Simulation summary

Task: estimate the DFT (PBEsol) result for a neutral vanadium monovacancy in VOs (Pm3̄m) (Os-rich limit, 32-atom supercell).
Answer: defect formation energy 0.99 eV

Q: What does HSE06 hybrid DFT give for a (101) film of RhSn2 (about 11 Å thick, with Ge for the outermost Sn)?
A: The near-Fermi-level density of states (DOS, window half-width ≈ 0.2 eV) is 0.406 states/eV per atom.

Task: estimate the HSE06+D3(BJ) result for a neutral Te monovacancy (site 3 of 3) in Ga₈Te₃Se₄S (Pm) (32-atom host supercell).
Answer: computed largest spacing between adjacent energy levels near the Fermi level 0.812 eV and computed energy gap between occupied and unoccupied states 0.812 eV

Task: estimate the PBEsol+DMFT result for Sc7RuN8 (Fmmm) (close pair).
Answer: largest lasting magnetic moment of any d shell in the paramagnetic regime 0.515 μB and largest unscreened (instantaneous) d-shell local moment 1.526 μB

Task: estimate the vdW-DF result for a neutral C interstitial in Sr₂MgIn₇ (P4̄m2) (30-atom host supercell).
Answer: near-Fermi-level density of states (DOS, window half-width ≈ 0.4 eV) 0.341 states/eV per atom

Task: estimate the r2SCAN meta-GGA result for MnFe6Ge6 (P6/mmm).
Answer: near-Fermi-level density of states (DOS, window half-width ≈ 0.4 eV) 0.446 states/eV per atom, spin polarization ratio near the Fermi energy -19.18 % and largest local magnetic moment (spin contribution) 4.029 μB

Q: What does r2SCAN meta-GGA give for Ir₈Ni₃ (C2/m)?
A: The minimum interatomic distance is 2.633 Å.

Q: What does r2SCAN+D3(BJ) give for Al₄S₄TeSe (Cm)?
A: The cell volume per atom is 22.5 A^3/atom.

Q: What does vdW-DF3-opt1 give for the (100) surface of V7Sn (I4/mmm) (10.6 Å film)?
A: The near-Fermi-level density of states (DOS, window half-width ≈ 0.2 eV) is 1.402 states/eV per atom.

Task: estimate the SOGGA result for P substituting for O (site 3 of 4) in Cu2SO5 (C2/m) (1 in 20) (remark: doubtful: the moment doesn't fit the electron count, so bands are partly filled on this k-mesh).
Answer: total spin moment per cell 3.784 μB and largest local magnetic moment (spin contribution) 0.596 μB

Q: What does DFT (PBEsol) give for Cl on the I site (site 2 of 2) in a sheet of Bi₂SSeI₂ (1-in-12 replacement)?
A: The ΔE_sub is -0.43 eV.

Task: estimate the r2SCAN+SOC result for V₃GaC (Cmcm) (remark: doubtful: it includes the strain energy of another functional's geometry).
Answer: formation energy from the elements -0.51 eV/atom

Q: What does HSE06 hybrid DFT give for a neutral Y-on-Ga antisite (site 2 of 2) in YSc2GaN4 (R3m) (48-atom cell)?
A: The computed largest spacing between adjacent energy levels near the Fermi level is 1.238 eV and the computed energy gap between occupied and unoccupied states is 1.238 eV.

Q: What does rMS-RPBEl give for the (010) facet of GaAl₃BAs₅ (Imm2) (7.7-Å-thick slab)?
A: The computed min. direct gap is 1.016 eV.

Task: estimate the DFT (PBEsol) result for Sr on the Ba site (next to 8 As and 6 Pd) in Ba₂Pd₃As₃ (Immm) (1-in-8 replacement).
Answer: ΔE_sub -0.02 eV

Q: What does DFT (PBEsol) give for ZrCoBC (P4/nmm) (remark: without LO-TO splitting)?
A: The highest Γ-point phonon frequency is 1007 cm-1.

Q: What does rMS-RPBEl give for the (110) facet of Ca₅Mg (P4/mmm) (8.4-Å-thick slab)?
A: The near-Fermi-level density of states (DOS, window half-width ≈ 0.2 eV) is 0.988 states/eV per atom.

Q: What does PET-OMAD-S (machine-learned potential) give for Ba₂CdP₂ (Cmc2₁) (remark: without LO-TO splitting)?
A: The highest Γ-point phonon frequency is 240 cm-1.

Task: estimate the HSE06 hybrid DFT result for Na3Ba3SbBi2 (P-62m).
Answer: cell volume per atom 36.5 A^3/atom

Task: estimate the r2SCAN meta-GGA result for the (010) facet of CoCu₂Al (C2/m) (8.1-Å-thick slab).
Answer: mean nearest-neighbor separation 2.430 Å, z_max − z_min of the slab's atomic positions 6.733 Å and minimum interatomic distance 2.418 Å

Task: estimate the rev-vdW-DF2 result for the (0001) facet of TaAlSi (P3₂12) (13.5-Å-thick slab) (remark: doubtful: it includes the strain energy of another functional's geometry).
Answer: γ_surf 2.23 J m-2

Task: estimate the DFT (PBEsol) result for MnPdNi₃ (Cm) (remark: doubtful).
Answer: net magnetization 0.50 μ_B/atom

In experiments on MgSiAs2 (I-42d), the optical gap is 1.83 eV (at an unstated temperature).
Q: What does HSE06 hybrid DFT give for chalcopyrite magnesium silicon arsenide?
A: The computed energy band gap is 1.84 eV.

Task: estimate the sX-LDA result for an ultrathin sheet of Sb₂S₃ (diantimony trisulfide).
Answer: ionization potential 5.44 eV

Task: estimate the DFT-LDA result for Hg on the Ga site (site 1 of 3) in monoclinic gallium monotelluride (x_Hg = 5.56%) (remark: doubtful).
Answer: total spin moment per cell 0.000 μB and largest local magnetic moment (spin contribution) 0.000 μB

Task: estimate the rMS-RPBEl result for the (101̄1) facet of Hf₂CN₄ (P3̄m1) (8.5-Å-thick slab).
Answer: EA 2.38 eV

Task: estimate the HSE06 hybrid DFT result for the (112̄0) facet of Nb₃CrAl₂C₂ (P3m1) (4.6-Å-thick slab).
Answer: workfunction 3.76 eV

Task: estimate the DFT-LDA result for Ag₂Cu (P4/nmm).
Answer: near-Fermi-level density of states (DOS, window half-width ≈ 0.2 eV) 0.278 states/eV per atom

Q: What does DFT (PBEsol) give for BaCa₂Au₂ (I4/mmm)?
A: The near-Fermi-level density of states (DOS, window half-width ≈ 0.4 eV) is 0.749 states/eV per atom.

Q: What does MS-B86bl give for Hf on the La site (next to 3 Pt) in La₈IrPt₅ (I4̄) (x_Hf = 12.5%)?
A: The near-Fermi-level density of states (DOS, window half-width ≈ 0.4 eV) is 0.775 states/eV per atom.

Q: What does DFT (PBEsol) give for the (10-10) surface of TiNiSi (P-62m) (15.7 Å film)?
A: The γ_surf is 2.88 J m-2.

Q: What does r2SCAN meta-GGA give for a neutral As monovacancy in LaPtAs (P6₃/mmc) (36-atom supercell, referenced to the pure elements)?
A: The defect formation energy is 3.50 eV.